Computed values

We ran r2SCAN+rVV10 on titanium dioxide in P3_121 and found that its volume is 16.5 Å³/atom. In the lab, TiO2 (P42/mnm) shows a volume of 10.39 Å³/atom (diffraction).
We ran PBEsol on Al4GaP3As2 in Cm and found that its volume is 21.4 Å³/atom.
We ran PBEsol on L12 Fe3Ni in Pm-3m and found that its volume is 10.6 Å³/atom.
When Ag2AlF5 in P4/mmm is calculated with PBEsol, the volume is 13.8 Å³/atom.
We ran PBE on lautite (CuAsS) in Pnma and found that its volume is 20.0 Å³/atom. Experiment gives it a volume of 19.37 Å³/atom (diffraction).
When L12 Ni3Pt is calculated with PET-OMat-S (machine-learned potential), the volume is 12.1 Å³/atom.
We ran PBEsol on Si2GeO6 in C2 and found that its volume is 13.1 Å³/atom.
We ran MACE-MPA-0 (machine-learned potential) on BaPb2Zn3O6 in C2 and found that its volume is 16.7 Å³/atom.